formula	symmetry	case	method	remark	result	measured
Cd₄HgS₃Se₂	Imm2, No. 44	-	DFT-r2SCAN	-	mean electron mass 0.10 m_e	-
Ta3Mo	P4/nmm	(001) surface, 13.0 Å film	DFT-PBEsol	-	surface energy 3.00 J/m2	-
Mg₂Zn₂Te₃Se	Pm, No. 6	-	PET-OMat-S+D3(BJ) (machine-learned potential)	-	bulk modulus 45 GPa	-
CaIrNiP₂	I-4m2, No. 119	substitutional Te on the P site, substitution level 1/10	vdW-DF3-opt2	doubtful: it includes the strain energy of another functional's geometry	substitution energy 1.29 eV	-
(110)-oriented PtAu₄Cu₅ surface	P4/mmm, No. 123	film thickness 7.9 Å	DFT-HSE06	doubtful	density of states within about 0.2 eV of the Fermi level 0.266 states/eV per atom	-
HfNi8	I4/mmm	(110) surface, 10.7 Å film	HISS	doubtful: it includes the strain energy of another functional's geometry	surface energy 1.25 J/m2	-
In₂B₂As₃Sb	Cm, No. 8	-	DFT-PBEsol	-	lowest optical phonon at the zone centre (negative if imaginary) 22.82 cm⁻¹	-
(100)-oriented In₂Te surface	C2/m, No. 12	film thickness 12.9 Å	DFT-HSE06	-	calculated band gap 0.00 eV	-
A-site-ordered perovskite LuFe₄Cu₃O₁₂	-	neutral O monovacancy, 40-atom supercell	DFT-PBEsol	-	density of states within about 0.4 eV of the Fermi level 0.622 states/eV per atom; spin polarisation near the Fermi level -34.92 %; net spin moment of the cell 13.22 μB; largest spin moment on one atom 2.005 μB	-
CrRh	P4/mmm, No. 123	-	DFT (LDA)	-	density of states within about 0.4 eV of the Fermi level 1.091 states/eV per atom	-
W4Mo5	I4/mmm	(110) surface, 6.7 Å film	DFT-PBEsol	-	surface energy 3.36 J/m2	-
cobalt diselenide	-	(100)-oriented slab, thickness t ≈ 9 Å	DFT-HSE06	-	density of states within about 0.2 eV of the Fermi level 0.452 states/eV per atom	-
Ta₂RuPt	I4/mmm, No. 139	neutral Ta monovacancy, 32-atom supercell	r²SCAN+SOC	-	density of states within about 0.4 eV of the Fermi level 0.689 states/eV per atom	-
wadsleyite (Mg2SiO4)	Imma	B substituting for Si, 1 in 4	HSEsol	-	calculated widest gap near the Fermi level 4.294 eV; calculated gap between filled and empty levels 1.780 eV; net spin moment of the cell 1 μB; largest spin moment on one atom 0.664 μB	undoped Mg2SiO4 (forsterite, Pnma): band gap = 8.7 eV (300 K, normal-incidence specular reflectance)
BaCaSb	P4/nmm, No. 129	-	DFT-PBEsol	-	volume 35.6 Å³/atom	-
Y₄Co₄Ga	C2/m, No. 12	-	DFT-HSE06	-	density of states within about 0.4 eV of the Fermi level 0.524 states/eV per atom	-
(100)-oriented Ti₂Al surface	Pnma, No. 62	film thickness 10.2 Å	MS-B86bl	-	density of states within about 0.2 eV of the Fermi level 1.023 states/eV per atom	-
As₄S₃O	P1, No. 1	-	r²SCAN+D3(BJ)	-	volume 22.3 Å³/atom	-
NiWO4	P2/c	-	CAM-B3LYP	not the ground state	calculated widest gap near the Fermi level 6.712 eV; calculated gap between filled and empty levels 6.712 eV; largest spin moment on one atom 1.761 μB	band gap = 2.97 eV (wolframite), ordered moment = 2.25 μB (single crystal, for Ni, single-crystal neutron diffraction)
Hf₂TiGeO₈	Pmmm, No. 47	neutral O monovacancy (next to 1 Hf and 2 Ti), 36-atom supercell	mBEEF	doubtful	net spin moment of the cell 0.444 μB; largest spin moment on one atom 0.502 μB	-
CaZrSi₂O₇	C2, No. 5	substitutional Ge on the Si site, substitution level 1/6	DFT-HSE06	-	calculated widest gap near the Fermi level 6.619 eV; calculated gap between filled and empty levels 6.619 eV	-
V2TiGa2	P4/mbm	-	PET-MAD-S 1.6 (machine-learned potential)	-	elastic constant C44 130.6 GPa; highest zone-centre vibration of the computed cell 342.8 cm⁻¹; Poisson's ratio (Hill average) 0.230; longitudinal speed of sound in a polycrystal 6.482 km/s; transverse speed of sound in a polycrystal 3.838 km/s; elastic Debye temperature 517.3 K	-
Au₂Ag₇Sn₃	Amm2, No. 38	substitutional Hg on the Au site, substitution level 1/6	DFT-PBEsol	doubtful	substitution energy 0.14 eV	-
D03 Fe₃Ga	-	substitutional Sn on the Ga site, 25% Sn-doped	r²SCAN+rVV10	-	density of states within about 0.4 eV of the Fermi level 0.743 states/eV per atom; spin polarisation near the Fermi level -58.84 %; net spin moment of the cell 30.4 μB; largest spin moment on one atom 2.713 μB	-